At the GGA-PBEsol level, ScInAlN3 (P3m1) (remark: without LO-TO splitting) shows a highest Γ-point phonon frequency of 663 cm⁻¹. According to GGA-PBEsol, cubic ordered In₀.₂₅Al₀.₇₅As (No. 215) (remark: without LO-TO splitting) has a highest Γ-point phonon frequency of 360 cm⁻¹. According to SevenNet-l3i5 (machine-learned potential), rhombohedral VMoC (No. 160) (remark: without LO-TO splitting) has a highest Γ-point phonon frequency of 612 cm⁻¹. According to PET-MAD-S 1.6 (machine-learned potential), orthorhombic PtAg₃ (No. 47) (remark: without LO-TO splitting) has a highest Γ-point phonon frequency of 168 cm⁻¹. At the r²SCAN level, fluorite-type cobalt disilicide (remark: without LO-TO splitting) shows a highest Γ-point phonon frequency of 348 cm⁻¹. At the PET-OMat-S (machine-learned potential) level, tetragonal NiAgRu₂ (No. 139) (remark: without LO-TO splitting) shows a highest Γ-point phonon frequency of 235 cm⁻¹. Experiment gives ZnAl2O4 (Fd-3m) a highest zone-centre phonon of 758 cm⁻¹ (single crystal, Raman). At the GGA-PBEsol level, zinc aluminate spinel (remark: without LO-TO splitting) shows a highest Γ-point phonon frequency of 755 cm⁻¹. At the r²SCAN level, orthorhombic ordered Ta₀.₅Nb₀.₅Mo (No. 35) (remark: without LO-TO splitting) shows a highest Γ-point phonon frequency of 240 cm⁻¹. Experiment gives GeSe (gamma, hexagonal layered, P63mc) a highest zone-centre phonon of 269 cm⁻¹ (Raman spectroscopy). At the GGA-PBEsol level, rhombohedral GeSe (R3m) (remark: without LO-TO splitting) shows a highest Γ-point phonon frequency of 123 cm⁻¹. At the MEAM (force field) level, omega-phase titanium (at 3 gigapascals) (remark: without LO-TO splitting) shows a highest Γ-point phonon frequency of 263 cm⁻¹. At the EAM (force field) level, hcp Ag (P63/mmc) (-0.5% biaxial strain in the (0001) plane) (remark: without LO-TO splitting) shows a highest Γ-point phonon frequency of 172 cm⁻¹. At the GGA-PBE level, cubic TiRh₃ (No. 221) (remark: without LO-TO splitting) shows a highest Γ-point phonon frequency of 212 cm⁻¹. At the PET-OMAD-S (machine-learned potential) level, cubic niobium monoxide (No. 221) (at 1.5 gigapascals) (remark: without LO-TO splitting) shows a highest Γ-point phonon frequency of 489 cm⁻¹. Experimentally, unstrained LiO (P63/mmc) has a highest zone-centre phonon of 790 cm⁻¹ (powder, Raman). At the GGA-PBEsol level, hexagonal lithium peroxide (ε_biax = -3% in the (112̄0) plane) (remark: without LO-TO splitting) shows a highest Γ-point phonon frequency of 848 cm⁻¹. At the PET-OMAD-S (machine-learned potential) level, hexagonal HfWTiC (No. 187) (remark: without LO-TO splitting) shows a highest Γ-point phonon frequency of 648 cm⁻¹. At the GGA-PBEsol level, InAlN2 (R3m) (-1.6% biaxial strain in the (0001) plane) (remark: without LO-TO splitting) shows a highest Γ-point phonon frequency of 731 cm⁻¹. Experiment gives CaSe (Fm-3m) at ambient pressure a highest zone-centre phonon of 168 cm⁻¹ (single crystal, infrared reflection). At the PET-OMAD-S (machine-learned potential) level, rock-salt calcium selenide (at 4 gigapascals) (remark: without LO-TO splitting) shows a highest Γ-point phonon frequency of 208 cm⁻¹. According to r²SCAN, trigonal InAuCuSb (No. 156) (remark: without LO-TO splitting) has a highest Γ-point phonon frequency of 200 cm⁻¹. According to GGA-PBEsol, MgZn2Te3 (I-4m2) (remark: without LO-TO splitting) has a highest Γ-point phonon frequency of 286 cm⁻¹. At the PET-MAD-S 1.6 (machine-learned potential) level, rhombohedral VTiC (No. 160) (remark: without LO-TO splitting) shows a highest Γ-point phonon frequency of 682 cm⁻¹. As measured, unstrained ZnS (F-43m) has a highest zone-centre phonon of 278 cm⁻¹ (at 16 K, by Raman scattering). At the GGA-PBEsol level, wurtzite zinc(II) sulfide (ε_biax = +3% in the (0001) plane) (remark: without LO-TO splitting) shows a highest Γ-point phonon frequency of 330 cm⁻¹. According to GGA-PBEsol, tetragonal SrIn₄ (No. 139) (remark: without LO-TO splitting) has a highest Γ-point phonon frequency of 177 cm⁻¹. At the PET-OMat-S (machine-learned potential) level, hexagonal ScAuC (No. 186) (remark: without LO-TO splitting) shows a highest Γ-point phonon frequency of 454 cm⁻¹. In experiments on unstrained LiZnP (F-43m), the highest zone-centre phonon is 363 cm⁻¹ (Raman scattering). According to GGA-PBEsol, half-Heusler lithium zinc phosphide (uniaxial strain ∥ [001]: -0.5%) (remark: without LO-TO splitting) has a highest Γ-point phonon frequency of 389 cm⁻¹. In the lab, unstrained ZnSe (zinc blende, F-43m) shows a highest zone-centre phonon of 205 cm⁻¹ (powder, 300 K, Raman scattering). According to PET-OMat-S+D3(BJ) (machine-learned potential), zinc-blende ZnSe (No. 216) (ε_biax = -1% in the (111) plane) (remark: without LO-TO splitting) has a highest Γ-point phonon frequency of 214 cm⁻¹. At the PET-OMAD-S (machine-learned potential) level, tetragonal CuTlSe₂ (No. 122) (remark: without LO-TO splitting) shows a highest Γ-point phonon frequency of 201 cm⁻¹. At the DFT-LDA level, tetragonal KLiS (No. 129) (remark: without LO-TO splitting) shows a highest Γ-point phonon frequency of 422 cm⁻¹. At the GGA-PBEsol level, tetragonal Ti₂Cd (No. 139) (ε_biax = +1.6% in the (001) plane) (remark: without LO-TO splitting) shows a highest Γ-point phonon frequency of 272 cm⁻¹. At the EAM (force field) level, AgNiAl3 (P3m1) (remark: without LO-TO splitting) shows a highest Γ-point phonon frequency of 297 cm⁻¹. As measured, CsO2 (I4/mmm) has a highest zone-centre phonon of 1134 cm⁻¹ (powder, 295 K, Raman). According to GGA-PBEsol, tetragonal CsO2 (I4/mmm) (remark: without LO-TO splitting) has a highest Γ-point phonon frequency of 1189 cm⁻¹. In the lab, KF (Fm-3m) at ambient pressure shows a highest zone-centre phonon of 185.8 cm⁻¹. At the GGA-PBEsol level, B1 potassium fluoride (at 3 gigapascals) (remark: without LO-TO splitting) shows a highest Γ-point phonon frequency of 218 cm⁻¹. According to GGA-PBE, tetragonal LiCd₂P₂ (No. 139) (remark: without LO-TO splitting) has a highest Γ-point phonon frequency of 226 cm⁻¹.